Calculated properties

LaRhGe3 in Fmm2, neutral Ge vacancy (5-fold site), under +1.2% of biaxial strain in the (110) plane (on the ordered crystal's own axes), 25-atom cell by PBEsol -> average outward breathing displacement of the defect's nearest neighbours 0.032 angstrom, largest displacement magnitude among host-lattice atoms 0.102 angstrom
tetragonal BaAl4 in I4/mmm by WC (remark: doubtful: it includes the strain energy of another functional's geometry) -> heat of formation -0.31 eV per atom [experimental value: formation enthalpy -28 kcal/mol (298 K)]
Ga4Se3S in Imm2, neutral Se vacancy (site 1 of 3), 32-atom cell by optB88-vdW -> theoretical largest eigenvalue gap in the neighborhood of the Fermi level 0.312 eV, theoretical occupied-unoccupied gap 0.312 eV
hexagonal SrAu5 in P6/mmm, neutral Au vacancy defect (6-fold site), 36-atom cell by PBEsol -> average outward breathing displacement of the defect's nearest neighbours -0.064 angstrom, largest displacement magnitude among host-lattice atoms 0.160 angstrom
trigonal WCrAl10 in P312, Ga substitutional on Al (site 2 of 5), 1 in 30 by PBE -> unit cell dimension a 4.878 angstrom, unit cell dimension c 8.818 angstrom, mean dopant–neighbour distance over the 12 closest atoms 2.805 angstrom, atomic volume change ΔΩ/Ω_0 0.129 %
tetragonal WSi2 in I4/mmm, neutral W vacancy defect, 27-atom cell, W-rich by PBE (remark: doubtful: it includes the strain energy of another functional's geometry) -> formation energy E_f 3.14 eV
monoclinic SnSi2O6 in C2 by r²SCAN (remark: doubtful: it includes the strain energy of another functional's geometry) -> formation energy referenced to the P3121 phases of SiO2 and SnO2 7.628 meV/atom
monoclinic CdInAlO4 in Cm, neutral In vacancy defect, under -1.6% of biaxial strain in the (11-20) plane (on the ordered crystal's own axes), 28-atom cell by PBEsol -> net spin magnetisation per cell 2.999 μB, maximum atom-resolved spin moment 0.361 μB
CuPt-ordered InP0.5As0.5 in R3m, neutral As self-interstitial, 28-atom cell by PBE+D3 (remark: doubtful: the moment doesn't fit the electron count, so bands are partly filled on this k-mesh) -> net spin magnetisation per cell 0.877 μB, maximum atom-resolved spin moment 0.355 μB
orthorhombic Hf2ZrC3 in Immm, B substitutional on C (site 2 of 2), 1 in 15 by PBE -> substitution energy E_sub 1.21 eV
(110)-oriented cubic IrCoAl2 surface in Fm-3m, 4.1 Å film by PBEsol -> surface energy per unit area 2.43 J m-2
cubic Rb2SnI6 by revTPSS -> theoretical band gap 0.32 eV
cubic LiPdAl2 in Fm-3m, Mn substitutional on Li, 1 in 8 by BLYP -> density of states within about 0.4 eV of the Fermi energy 0.292 states/eV per atom
(10-10)-oriented trigonal ordered CuIn0.5Al0.5O2 surface in P-3m1, 10.6 Å film by r²SCAN -> surface energy per unit area 0.59 J m-2
cubic CaPb3 in Pm-3m by PBE (remark: doubtful) -> density of states within about 0.4 eV of the Fermi energy 0.462 states/eV per atom
tetragonal ordered Hf0.5Zr0.5N in P4/mmm, Na substitutional on Hf, 1 in 8 by PBE -> density of states within about 0.4 eV of the Fermi energy 0.304 states/eV per atom
cubic Co3NiFe4 in Im-3m, Mn substitutional on Ni, 1 in 4 by MACE-MPA-0 (machine-learned potential) -> substitution energy E_sub 0.48 eV
orthorhombic ordered AgGaTe0.5Se1.5 in Fmm2, Mg substitutional on Ga, 1 in 8 by r²SCAN -> unit cell dimension a 7.950 angstrom, b lattice parameter 8.274 angstrom, unit cell dimension c 12.81 angstrom, mean dopant–neighbour distance over the 4 closest atoms 2.615 angstrom, atomic volume change ΔΩ/Ω_0 0.548 %
HfSnSe4, two-dimensional structure by PBEsol -> unit cell dimension a 3.763 angstrom, average nearest-neighbor distance 2.674 angstrom, thickness t measured between outermost atomic centres 3.167 angstrom, average distance between Sn and its 6 nearest neighbours 2.716 angstrom, average distance between Hf and its 6 nearest neighbours 2.669 angstrom
(10-10)-oriented wurtzite AlN surface, 13.5 Å film by PBEsol -> ionization potential 5.72 eV [experimental value: AlN (P63mc): ionisation energy 9.5 eV (air-exposed epitaxial film, unchanged after sputter and anneal, synchrotron ARUPS)]
InGa3Sb4 in P-43m by PBEsol -> volume per atom 30.0 Å³ per atom
In, (001) surface slab, about 12 Å thick by PBE (remark: doubtful) -> density of states within about 0.2 eV of the Fermi energy 0.482 states/eV per atom
(11-20)-oriented rhombohedral ScAlO3 surface in R3c, 10.1 Å film by LDA -> ionization potential 6.95 eV
Y4SO5 in P21212 by MACE-MPA-0 (machine-learned potential) (remark: doubtful: the cell and its end members may not have kept one structure) -> formation energy referenced to the Pbcn phases of Y2O3 and Y2S3 77.28 meV/atom
cubic ordered In0.75Ga0.25P in P-43m, neutral antisite In on the Ga sublattice, 32-atom cell by PBE -> average outward breathing displacement of the defect's nearest neighbours 0.145 angstrom, largest displacement magnitude among host-lattice atoms 0.145 angstrom
monoclinic ordered Hf0.25Ti0.25Zr0.5SiO4 in C2 by PBE -> density ρ 5.480 g cm⁻³, average nearest-neighbor distance 1.738 angstrom, unit cell dimension a 6.680 angstrom, b lattice parameter 10.55 angstrom, unit cell dimension c 6.680 angstrom, β angle of the conventional unit cell 90.02 degrees
(11-20)-oriented rhombohedral ZnSiSb2 surface in R3m, 6.4 Å film by PBE -> density of states within about 0.2 eV of the Fermi energy 0.561 states/eV per atom
TiIrO4 in Cmmm, neutral Ir vacancy, 24-atom cell, from the pure elements by SevenNet-0 (machine-learned potential) -> formation energy E_f 3.02 eV
rhombohedral Ag in R-3m by SCC-DFTB (tight binding) -> volume per atom 19.3 Å³ per atom [experimental value: Ag (Fm-3m): volume 16.87 Å³/atom (diffraction)]
orthorhombic RbBr in Immm, Sr substitutional on Rb, under +3% of biaxial strain in the (110) plane, 12.5% Sr by PBE -> theoretical largest eigenvalue gap in the neighborhood of the Fermi level 3.674 eV, theoretical occupied-unoccupied gap 0.000 eV [experimental value: undoped RbBr (Fm-3m): band gap 7.2 eV]
(101)-oriented tetragonal Ba3In2O6 surface in I4/mmm, 8.2 Å film by MACE-MPA-0+D3(BJ) (machine-learned potential) -> surface energy per unit area 0.87 J m-2
orthorhombic Si in Cmcm, neutral H in an interstitial position, under +1% of biaxial strain in the (11-20) plane, 32-atom cell, from the pure elements by optB88-vdW (remark: doubtful: it includes the strain energy of another functional's geometry) -> formation energy E_f 1.60 eV